DFT results

ScCu2InO4 (space group P-3m1); HSE06; calculated band gap 1.95 eV
Cd3 Hg1 S6 Zn2 (space group Cm, No. 8); LAK; calculated band gap 1.69 eV
ordered In0.5Ga0.5As0.5Sb0.5 (space group Pmm2, No. 25), -0.8% biaxial strain in the (100) plane; r2SCAN+rVV10 (remark: doubtful: so small a gap may close between the k-points); calculated band gap 0.03 eV
cuprous oxide (space group Pn-3m, No. 224), +2% uniaxial strain along [110]; PBEsol; calculated band gap 0.51 eV [observed: unstrained Cu2O (cuprite, Pn-3m): band gap 2.0 eV]
ordered Sn0.5Si0.5C (space group R3m, No. 160); GW (G₀W₀@PBEsol); calculated band gap 1.61 eV
HfSiC2 (space group P3m1); r2SCAN; calculated band gap 1.38 eV
B2 cesium bromide; LDA; calculated band gap 4.26 eV [observed: band gap 7.3 eV]
GaAlN2 (space group P3m1), +1.5% biaxial strain in the (11-20) plane, other dimensions held; HSE06@PBE; calculated band gap 3.66 eV
Ge2 Sn1 Te3 (space group Cm, No. 8), -1% biaxial strain in the (100) plane; r2SCAN; calculated band gap 0.34 eV
ordered Zr0.5Hf0.5O2 (space group P2_1/m, No. 11), at 6 GPa; PBE; calculated band gap 4.20 eV
In1 Nb1 S6 Sr2 (space group Pmm2, No. 25), on the lattice of Sr2InVS6; PBE; calculated band gap 0.24 eV
Al1 As3 P2 Sb4 (space group I-4m2, No. 119); HSEsol; calculated band gap 0.00 eV
H2 O6 Sb2 Ti1 (space group P-3m1, No. 164), on the lattice of H2Sb2ZrO6; LDA+U; calculated band gap 2.07 eV
Al2 Bi1 La1 O6 (space group P4_2/mcm, No. 132); PBE+D3; calculated band gap 2.75 eV
AlVO4 (space group Cmmm); rSCAN; calculated band gap 0.45 eV
Al1 Ge2 O6 Ta1 (space group Fm-3m, No. 225), at 8 GPa; HSE06@PBE; calculated band gap 3.14 eV
ordered MoS0.5Se1.5 (space group P3m1, No. 156); HSE06@PBE; calculated band gap 1.11 eV
ordered In0.25Ga0.75Te0.5Se0.5 (space group P3m1, No. 156), -4.5% biaxial strain in the (0001) plane; HSE06+D3(BJ) (remark: doubtful: the step to a band edge, which was taken from another method's bands, may not hold here); calculated band gap 0.58 eV
InGaSeTe (space group P3m1); LDA (remark: doubtful: the gap is so narrow that the bands may be crossed or inverted); calculated band gap 0.08 eV
NaCl-type lanthanum nitride; r2SCAN; calculated band gap 0.25 eV
Cd2SnSiO6 (space group R3), -1.2% biaxial strain in the (10-10) plane; PBEsol; calculated band gap 1.66 eV
Pb3 S4 Sn1 (space group P4mm, No. 99); rev-vdW-DF2; calculated band gap 0.40 eV
NaCl-type barium telluride, -1.2% uniaxial strain along [001]; GW (G₀W₀@PBE); calculated band gap 2.60 eV
WMoSe4 (space group P-6m2), +0.8% biaxial strain in the (0001) plane; PBE0@PBE; calculated band gap 1.84 eV [observed: Mo0.5W0.5Se2 (monolayer, P63/mmc): optical gap 1.65 eV (monolayer, 12 K, photoluminescence)]